DFT results

Q: What does HSE06 hybrid DFT give for a substitutional Br impurity at the Se site (next to 3 Bi) in a sheet of Ge2Bi2Se5 (5% Br) (remark: doubtful: the cells may differ in a second way, such as a distortion that only some of them made, so their differences needn't come from the stated change)?
A: The theoretical widest gap near the Fermi level is 1.009 eV.

Q: What does DD-r2SCANH give for SrBi2Al2O7 (R32)?
A: The theoretical widest gap near the Fermi level is 6.000 eV and the theoretical gap between filled and empty levels is 6.000 eV.

Task: estimate the vdW-DF result for a substitutional Cd impurity at the Zn site in zinc metagermanate (Pnma) (1 in 8).
Answer: theoretical widest gap near the Fermi level 2.035 eV and theoretical gap between filled and empty levels 2.035 eV

Q: What does r2SCAN+rVV10 give for silver indium ditelluride (I-42d)?
A: The theoretical widest gap near the Fermi level is 0.564 eV and the theoretical gap between filled and empty levels is 0.564 eV.
Measurements on it find a band gap of 1.04 eV.

Task: estimate the GW (G0W0 from PBE) result for a neutral P-on-Al antisite (site 5 of 6) in GaAl6PAs6 (R3m) (42-atom cell).
Answer: theoretical widest gap near the Fermi level 0.766 eV and theoretical gap between filled and empty levels 0.449 eV

Task: estimate the BLYP result for a neutral vacant Zn site (site 4 of 6) in Zn3SSe2 (P3m1) (36-atom cell).
Answer: theoretical widest gap near the Fermi level 1.687 eV and theoretical gap between filled and empty levels 0.000 eV

Q: What does HISS give for a neutral Ti vacancy (site 1 of 3) in Ti3GeO8 (P2) (24-atom cell)?
A: The theoretical widest gap near the Fermi level is 2.074 eV, the theoretical gap between filled and empty levels is 2.074 eV, the net spin moment of the cell is 4 μB and the largest spin moment on one atom is 0.826 μB.

Task: estimate the RS-DDH result for a neutral vacant Si site in MgY2SiO6 (R-3) (40-atom cell).
Answer: theoretical widest gap near the Fermi level 4.787 eV, theoretical gap between filled and empty levels 0.000 eV, net spin moment of the cell 4 μB and largest spin moment on one atom 0.577 μB

Task: estimate the r2SCAN meta-GGA result for neutral antisite P on the Ga sublattice in GaPOS3 (P1) (36-atom cell).
Answer: theoretical widest gap near the Fermi level 2.224 eV and theoretical gap between filled and empty levels 2.224 eV

Q: What does r2SCAN-L give for a substitutional As impurity at the Te site (next to 4 Ge and 2 Sn) in Sn3Ge3Se4Te2 (Cm) (1 in 6)?
A: The theoretical widest gap near the Fermi level is 0.231 eV and the theoretical gap between filled and empty levels is 0.000 eV.

Task: estimate the N12-SX result for ordered InP0.625As0.375 (Cm).
Answer: theoretical widest gap near the Fermi level 1.135 eV and theoretical gap between filled and empty levels 1.135 eV

Task: estimate the r2SCAN+D3(BJ) result for a neutral vacant Hf site in La2HfO5 (Cmcm) (48-atom cell).
Answer: theoretical widest gap near the Fermi level 2.667 eV and theoretical gap between filled and empty levels 0.647 eV